formula; symmetry; case; expt.; method; remark; result
cotunnite-type calcium dihydride; -; (010) plane strained biaxially by -2.4%; -; r2SCAN; -; "one-third of the trace of the high-frequency dielectric tensor 4.161; long-wavelength index of refraction (isotropic average) 2.040"
ordered CdS₀.₅Te₀.₅; P3m1, no. 156; -; -; PBE; -; lowest zone-center optical phonon frequency (negative if imaginary) 30.52 cm⁻¹
Bi₃SbTe₆; -; nanosheet; -; PW91; doubtful: it includes the strain energy of another functional's geometry; enthalpy of formation -0.17 eV atom⁻¹
CdHgAsBr; R3m, no. 160; -; -; PET-OMat-S+D3(BJ) (machine-learned potential); -; mean atomic volume 31.5 Å^3/atom
CSi₇; Cm, no. 8; -; -; PBE; -; mean atomic volume 17.6 Å^3/atom
CuHfF6; P-1; +1.5% shear strain between [100] and [010]; -; PET-MAD-S 1.6 (machine-learned potential); doubtful; "strain energy 0.223 meV atom⁻¹; τ 0.348 GPa"
In₂Ga₅As₇; R3m, no. 160; -; -; PBE; -; enthalpy of formation -0.29 eV atom⁻¹
TiNb₂TaC₄; P2/m, no. 10; +2.4% uniaxial strain parallel to [010]; -; PET-MAD-S 1.6 (machine-learned potential); -; "strain energy 6.617 meV atom⁻¹; stress along the uniaxial loading direction (positive for tension) 8.318 GPa"
SrZrCu₄Si₄; P4mm, no. 99; -; -; PBE; -; electronic DOS in a window of about ±0.2 eV centered on the Fermi energy 0.294 states/eV per atom
2H-WSSe; P6₃mc, no. 186; -; -; PBE+D3(BJ); -; static dielectric constant 12.6
Ge₂ZrO₆; Immm, no. 71; -; -; r2SCAN; -; CBM effective mass 0.28 mₑ
ScAlBN₃; P3m1, no. 156; -; -; PBEsol; -; mean atomic volume 10.1 Å^3/atom
L12 NiPd₃; -; -; -; LDA; doubtful; total magnetic moment per atom 0.32 μB per atom
rock-salt YN; Fm-3m; -; -; PET-OMat-S (machine-learned potential); -; bulk modulus B 154 GPa
ordered Sc₀.₅In₀.₅N; P4/mmm, no. 123; +1.5% uniaxial strain parallel to [001]; -; HSE06; -; calculated lowest direct band-gap energy E_dir 2.070 eV
diphosphorus trioxide; -; nanosheet; -; r2SCAN; -; ionization potential 6.64 eV
Sn₃SSe₅; P3m1, no. 156; -; -; rev-vdW-DF2; -; mean atomic volume 25.7 Å^3/atom
ordered Ga₀.₅Al₀.₅Sb; P-4m2, no. 115; -; -; PBEsol; -; mean atomic volume 29.7 Å^3/atom
In3AlAs4; P3m1; -; -; PBEsol; -; mean atomic volume 26.8 Å^3/atom
1T'-TaTe2; C2/m; -3% uniaxial strain along [100]; unstrained TaTe2 (C2/m): band gap = 0 eV (metallic, no gap); PBE+D3(BJ); -; calculated Eg 0.00 eV
ReNiP; F-43m, no. 216; -; -; rSCAN; -; mean atomic volume 13.7 Å^3/atom
tetragonal zirconium oxide; -; +3.6% uniaxial strain parallel to [110]; -; r2SCAN; -; directionally averaged hole effective mass (harmonic mean) 1.366 mₑ
NaMgNdHg; F-43m, no. 216; -; -; PET-OMat-S (machine-learned potential); not the ground state; mean atomic volume 26.7 Å^3/atom
Ta₂Nb₂AsBi₃; C2, no. 5; (001) plane strained biaxially by +2%; -; LDA; doubtful; strain energy 15.09 meV atom⁻¹